DFT results

MACE-MPA-0+D3(BJ) (machine-learned potential) run on monoclinic Sr2TeSeV4O16 (space group C2/m), +0.5% uniaxial deformation along [100] finished: cell volume per atom = 15.4 Å^3/atom
CHGNet 0.3.0 (machine-learned potential) run on triclinic intermetallic Fe8Pt6CoPd (space group P-1), at 20 gigapascals finished: cell volume per atom = 11.9 Å^3/atom
DFT-PBEsol run on NaLi2InF6 (space group R3) finished: cell volume per atom = 11.7 Å^3/atom
DFT-PBEsol run on β-Y2NCl3 (space group C2/m) finished: cell volume per atom = 22.2 Å^3/atom [measured: volume 21.86 Å³/atom (diffraction)]